Computed values

rev-vdW-DF2 run on AlGa2N3 (Cmcm) finished: theoretical density = 5.296 g/cm³, average nearest-neighbor distance = 1.901 Å, a-axis length = 3.313 Å, b lattice parameter = 17.21 Å, cell parameter along the c axis = 4.586 Å, average of the 3 shortest interatomic distances from the Ga site = 1.927 Å
GGA-PBE run on rutile tellurium(IV) oxide finished: theoretical density = 5.966 g/cm³, average nearest-neighbor distance = 2.179 Å, a-axis length = 5.096 Å, cell parameter along the c axis = 3.421 Å, average of the 6 shortest interatomic distances from the Te site = 2.210 Å; vs measured: a = 4.799, c = 3.778 Å (diffraction); TeO2 (paratellurite, P41212): density 5.9 g/cm³ (single crystal, 293 K)
GGA-PBEsol run on Ti2Si3C3Sn2 (R3m) finished: theoretical density = 4.923 g/cm³, average nearest-neighbor distance = 2.139 Å, a-axis length = 3.152 Å, cell parameter along the c axis = 53.31 Å, mean first-shell distance ⟨R⟩ for the Ti site = 2.624 Å
GGA-PBEsol run on AlB4N3Sb2 (Cm) finished: theoretical density = 4.430 g/cm³, average nearest-neighbor distance = 1.775 Å, a-axis length = 12.76 Å, b lattice parameter = 2.661 Å, cell parameter along the c axis = 9.291 Å, interaxial angle β in the conventional cell = 122.3 deg
GGA-PBE run on TiNiCuGa (P4mm) finished: theoretical density = 7.232 g/cm³, average nearest-neighbor distance = 2.574 Å, a-axis length = 3.110 Å, cell parameter along the c axis = 5.694 Å, average of the 14 shortest interatomic distances from the Ga site = 2.810 Å
GGA-PBEsol run on spinel MgIn2O4 (Fd-3m) finished: theoretical density = 5.885 g/cm³, average nearest-neighbor distance = 2.074 Å, a-axis length = 8.953 Å, average of the 4 shortest interatomic distances from the Mg site = 2.029 Å; vs measured: a = 8.81 Å (spinel)
PBE+D3(BJ) run on SbB5N6 (R32) finished: theoretical density = 3.485 g/cm³, average nearest-neighbor distance = 1.527 Å, a-axis length = 4.682 Å, cell parameter along the c axis = 19.57 Å, average of the 3 shortest interatomic distances from the Sb site = 2.060 Å
rev-vdW-DF2 run on SnZrReSe6 (P3m1) finished: theoretical density = 6.748 g/cm³, average nearest-neighbor distance = 2.653 Å, a-axis length = 3.714 Å, cell parameter along the c axis = 17.92 Å, average of the 6 shortest interatomic distances from the Re site = 2.566 Å
GGA-PBEsol run on PtAuAg2Zn4 (Pmmm) finished: theoretical density = 12.08 g/cm³, average nearest-neighbor distance = 2.684 Å, a-axis length = 3.491 Å, b lattice parameter = 5.838 Å, cell parameter along the c axis = 5.865 Å, average of the 12 shortest interatomic distances from the Ag site = 2.794 Å
PBE+D3(BJ) run on PbZnSe2 (P-6m2) finished: theoretical density = 5.805 g/cm³, average nearest-neighbor distance = 2.583 Å, a-axis length = 4.059 Å, cell parameter along the c axis = 17.26 Å, average of the 3 shortest interatomic distances from the Zn site = 2.399 Å
GGA-PBE run on Y2CoTiO6 (P4/mmm) finished: theoretical density = 5.669 g/cm³, average nearest-neighbor distance = 2.030 Å, a-axis length = 3.837 Å, cell parameter along the c axis = 7.573 Å, average of the 6 shortest interatomic distances from the Co site = 1.902 Å
GGA-PBEsol run on sulvanite-type copper tantalum sulfide finished: theoretical density = 5.165 g/cm³, average nearest-neighbor distance = 2.318 Å, a-axis length = 5.437 Å, average of the 4 shortest interatomic distances from the S site = 2.330 Å; vs measured: a = 5.504 Å (powder)